Simulation summary

r²SCAN gives NaLiZn2Sb2 (I-42d) a formation energy from the elements of -0.40 eV per atom.
r2SCAN+rVV10 gives YAuO2 (R-3m, rhombohedral) a formation energy from the elements of -2.46 eV per atom.
HSE06 gives Tl2SrO2 (P-3m1, trigonal) a formation energy from the elements of -1.42 eV per atom.
r2SCAN+rVV10 gives delafossite AgInO2 (R-3m) a formation energy from the elements of -1.27 eV per atom.
r²SCAN predicts that ThRu2B2C (I4/mmm, tetragonal) has a formation energy from the elements of -0.43 eV per atom.
r²SCAN gives SmCOB (Cm, monoclinic) a formation energy from the elements of -3.22 eV per atom.
r²SCAN predicts that monoclinic silver(II) oxide has a formation energy from the elements of -0.16 eV per atom. In the lab, it shows a formation enthalpy of -3 kcal/mol, or -0.065 eV/atom (298 K).
r²SCAN predicts that Ba5Ca3Nb9O27 (Cmm2, orthorhombic) has a formation energy from the elements of -3.08 eV per atom.
r2SCAN+rVV10 predicts that RbNaPbO3 (C2/c) has a formation energy from the elements of -1.44 eV per atom.
r2SCAN+rVV10 gives BaGe2H (P4/nmm, tetragonal) a formation energy from the elements of -0.46 eV per atom.
r²SCAN gives MgAsH (Ama2) a formation energy from the elements of -0.37 eV per atom.
r²SCAN gives ZrNb7 (R-3m, rhombohedral) a formation energy from the elements of 0.04 eV per atom.
r²SCAN gives BaIn2Ga2 (I4/mmm, tetragonal) a formation energy from the elements of -0.47 eV per atom.
r²SCAN predicts that TlBO3 (R-3c, rhombohedral) has a formation energy from the elements of -1.70 eV per atom.
optB86b-vdW gives KTlCl2 (P4/nmm, tetragonal) a formation energy from the elements of -1.65 eV per atom.
HSE06 predicts that Rb2Pb2O3 (R32, rhombohedral) has a formation energy from the elements of -1.18 eV per atom.
r2SCAN+rVV10 gives Ba7Ga4Sb9 (Pmmn, orthorhombic) a formation energy from the elements of -0.97 eV per atom.
r2SCAN+rVV10 gives CsH (P63/mmc) a formation energy from the elements of -0.29 eV per atom. Measurements on CsH (cubic, Fm-3m) find a formation enthalpy of -50 kJ/mol, or -0.259 eV/atom.
r²SCAN predicts that InGaS2 (Pmn2_1, orthorhombic) has a formation energy from the elements of -0.69 eV per atom.
r2SCAN+rVV10 gives bismuth oxyiodide (I4/mmm, tetragonal) a formation energy from the elements of -1.07 eV per atom.
LDA gives InTe (P63/mmc) a formation energy from the elements of -0.28 eV per atom. Experimentally, InTe (I4/mcm) has a formation enthalpy of -17.2 kcal/mol (298 K).
r²SCAN predicts that KCrH3 (Pm-3m) has a formation energy from the elements of -0.17 eV per atom.
r2SCAN+rVV10 predicts that CaHSI (Ima2, orthorhombic) has a formation energy from the elements of -1.35 eV per atom.
GGA-PBEsol predicts that CaNiGeH (P4/nmm, tetragonal) has a formation energy from the elements of -0.57 eV per atom.
r²SCAN gives Na2MgSiS4 (C2, monoclinic) a formation energy from the elements of -1.29 eV per atom.
r²SCAN gives LaCuZn4 (P-6m2, hexagonal) a formation energy from the elements of -0.34 eV per atom.
r²SCAN gives delafossite YCuO2 (R-3m, rhombohedral) a formation energy from the elements of -2.59 eV per atom.
r²SCAN gives Mg3Ga (Pm-3m, cubic) a formation energy from the elements of -0.08 eV per atom.
r²SCAN gives AuCu3-type LuGa3 a formation energy from the elements of -0.50 eV per atom. In experiments on it, the formation enthalpy is -209 kJ/mol (high-temperature direct synthesis calorimetry).
GGA-PBE gives RhTl2 (I4/mcm, tetragonal) a formation energy from the elements of 0.03 eV per atom.
r²SCAN gives Sc2B3H (R-3m, rhombohedral) a formation energy from the elements of -0.84 eV per atom.
r²SCAN predicts that LiPd2Sb (Fm-3m, cubic) has a formation energy from the elements of -0.61 eV per atom.